Calculated properties

BeZn4Se3Te2 in Imm2, no. 44, [010] axis strained by -1.5%, remaining dimensions unchanged by r2SCAN meta-GGA → frequency of the lowest Γ-point optical mode (negative values denote imaginary frequencies) 46.89 cm⁻¹, average high-frequency dielectric constant 6.851, isotropically averaged refractive index n(λ → ∞) 2.617
rock-salt NbC in Fm-3m, -1% biaxial strain in the (110) plane by GGA-PBEsol → electron-phonon interaction constant lambda 0.777, electronic mean free path at T = 300 K 4.366 nm; vs measured: unstrained NbC (rocksalt, Fm-3m): electron–phonon coupling constant = 0.848 (single crystal, by McMillan's formula, resistivity and susceptibility with McMillan equation)
CaOBr in C2/m, no. 12 by DFT-LDA → harmonic average of the effective mass of holes over crystal directions 0.967 m_e
CsK2RbAu2P2 in Pm, no. 6 by r2SCAN meta-GGA → harmonic average of the effective mass of holes over crystal directions 2.312 m_e, highest zone-center phonon frequency of the computed cell 307.0 cm⁻¹, mixing energy relative to Cs3RbAu2P2 and K3RbAu2P2 in the Pm structure 13.53 meV/atom